DFT results

WInAl₂ [I4/mmm, no. 139]
functional: r2SCAN+SOC
cell volume per atom: 16.6 Å³ per atom

HfRuSn [F4̄3m, no. 216]
functional: r²SCAN
cell volume per atom: 21.0 Å³ per atom

Mg₂LaS₃ [P3̄m1, no. 164]
functional: r2SCAN+SOC
cell volume per atom: 20.3 Å³ per atom

aluminum monotelluride (AlTe) [Fm3̄m, no. 225]
functional: GGA-PBEsol
cell volume per atom: 24.2 Å³ per atom

GeSi₅ [C2/m, no. 12]
functional: MACE-MPA-0 (machine-learned potential)
cell volume per atom: 20.9 Å³ per atom

Cd8S3Se5 [R3m]
functional: PET-OMat-S+D3(BJ) (machine-learned potential)
cell volume per atom: 27.3 Å³ per atom

niobium nitride (NbN) [P6̄2m, no. 189]
functional: r²SCAN
cell volume per atom: 11.5 Å³ per atom
lab value: NbN (Fm-3m): volume = 10.52 Å³/atom (diffraction)

B4PAsSb2 [I-42m], +1.5% biaxial strain in the (001) plane
functional: SevenNet-l3i5 (machine-learned potential)
cell volume per atom: 15.4 Å³ per atom

Al₂Te₅ [I4/m, no. 87]
functional: r²SCAN
cell volume per atom: 33.2 Å³ per atom

ScAlN₂ [P4/nmm, no. 129], at 3 GPa
functional: r²SCAN
cell volume per atom: 9.9 Å³ per atom

AgAcPb2Se4 [I4/mmm]
functional: GGA-PBEsol
cell volume per atom: 27.8 Å³ per atom

GaAl₃PAs₃ [Cm, no. 8], -1.5% biaxial strain in the (010) plane
functional: GFN1-xTB (tight binding)
cell volume per atom: 21.6 Å³ per atom